Calculations on FeCuAl [P4/nmm] with r2SCAN meta-GGA yield a mean atomic volume of 12.3 Å³ per atom.

With r2SCAN meta-GGA, we obtain for P4O7S [P-1, no. 2] a mean atomic volume of 16.7 Å³ per atom.

With r2SCAN meta-GGA, we obtain for a (102)-oriented surface of Mn3FeGa4 [P4/mmm, no. 123] a surface energy per unit area of 1.31 J m-2.

With r²SCAN+rVV10, we obtain for KNd2NbO6 [P21/c] a modulus of rigidity of 48 GPa and an elastic modulus of 117 GPa.

Calculations on Mg3Bi2O [Cmcm, no. 63] with r²SCAN+rVV10 yield a formation energy of -1.03 eV per atom.

With r2SCAN meta-GGA, we obtain for Ba3Sc2O5Se [P4/mmm, no. 123] a modulus of rigidity of 46 GPa and an elastic modulus of 117 GPa.

Calculations on O_i in YTiNi [P4/nmm, no. 129] with r2SCAN meta-GGA yield an Eb of one added O atom of 4.93 eV, a lattice volume expansion due to a single oxygen interstitial of 3.2 Å³ and a ΔM_tot of the cell on adding one O atom of 0.00 μ_B.

With the study of a defect (r²SCAN, against HSE06's band edges), we obtain for interstitial Mg in Ca5Ga6O14 [Cmc21] an E_form (mid-gap Fermi level, growth conditions favoring the defect) of -0.04 eV and a formation energy of the interstitial with the Fermi level at midgap, referenced to the pure element of -2.35 eV.

Calculations on KAsO3 [P-1] with HSE06 hybrid DFT yield a calculated energy gap of 5.37 eV.

Calculations on InTaSe2 [P-6m2, no. 187] with HSE06 with spin-orbit coupling yield a calculated energy gap of 0.00 eV.

Calculations on CuGa2AsSe2 [I-4m2, no. 119] with r2SCAN meta-GGA yield a formation energy of -0.52 eV per atom.

Calculations on the (001) surface of monoclinic AlNbO4 [C2/m] with r2SCAN meta-GGA yield an ionization energy of 7.15 eV.

With r2SCAN meta-GGA, we obtain for the (111) surface of CaNi2SiP [P4/nmm] (no spin) a surface energy per unit area of 1.39 J m-2.

Calculations on distrontium iridium tetroxide [I41/acd, no. 142] with r²SCAN+rVV10 yield a calculated energy gap of 0.00 eV. Experiment gives Sr2IrO4 (I41/acd) a band gap of 0.7 eV (layered perovskite, K2NiF4 type, 77 K, scanning tunnelling spectroscopy).

Calculations on Chevrel-phase Mo3Te4 with r²SCAN+rVV10 yield a modulus of rigidity of 16 GPa and an elastic modulus of 43 GPa.

Calculations on Zn2GeO4 [R-3] with r²SCANh yield a mean atomic volume of 13.2 Å³ per atom. When it is measured, the volume is 13.41 Å³/atom (diffraction).

Calculations on a (10-1)-oriented surface of LuY15Mo16O48 [Cm, no. 8] with r²SCAN+U yield a surface energy per unit area of 1.71 J m-2.

With r2SCAN meta-GGA, we obtain for SrCoN [P42/mmc] a maximum magnetic moment on an individual atom of 1.43 μ_B, a Js of 0.00 T, an unsigned degree of spin polarisation at EF of 0.00 % and a ferromagnetic stabilization energy relative to the lowest competing magnetic order of -303 meV per magnetic atom.

With r2SCAN meta-GGA, we obtain for CsGdZnTe3 [Cmcm, no. 63] a formation energy of -1.31 eV per atom.

Calculations on a (10-13)-oriented surface of PaPt2Al [P63/mmc, no. 194] with r2SCAN meta-GGA yield an E_vac − EF of 3.73 eV.

Calculations on Sc3ZrN4 [Cmmm] with r²SCAN+rVV10 yield a total magnetic moment per atom of 0.00 μB per atom.

Calculations on Ir3Zn [R-3m, no. 166] with r2SCAN meta-GGA yield a total magnetic moment per atom of 0.00 μB per atom.

With r2SCAN meta-GGA, we obtain for TaCo4Be3 [P4/mmm, no. 123] a mean atomic volume of 10.0 Å³ per atom.

With r2SCAN meta-GGA, we obtain for PrMnO4 [I41/amd, no. 141] a modulus of rigidity of 38 GPa and an elastic modulus of 103 GPa.